Simulation summary

DFT (PBEsol) run on CsGa3 (I-4m2, no. 119) (remark: doubtful: the gap is so narrow that the bands may be crossed or inverted) finished: calculated electronic band gap = 0.03 eV
PBE+D3 run on CsKTe3 (Cmc21), (110) surface, 6.9 Å film finished: calculated electronic band gap = 1.09 eV
PBEsol+D3(BJ) run on TeSe2 (C2) (remark: doubtful: it relaxed to a cell whose proportions differ from the given one's by over 8%) finished: calculated electronic band gap = 0.00 eV
HSE06 hybrid DFT run on ZrSnS4 (P2/m), sheet, 1 layer finished: calculated electronic band gap = 1.19 eV
HSE06 hybrid DFT run on PdAs2 (C2/c, no. 15) finished: calculated electronic band gap = 0.81 eV
rev-vdW-DF2 run on MoSSe (Cm), sheet, 2 layers finished: calculated electronic band gap = 1.14 eV; vs observed: MoSSe (Janus 1H monolayer, P3m1): optical gap = 1.75 eV (monolayer, 77 K, photoluminescence)
TPSS run on CsRbSnBr2Cl4 (I-4m2, no. 119) finished: calculated electronic band gap = 2.26 eV
DFT (PBEsol) run on MgWO4 (I41/amd) finished: calculated electronic band gap = 4.36 eV; vs observed: MgWO4 (wolframite, monoclinic, P2/c): band gap = 4.06 eV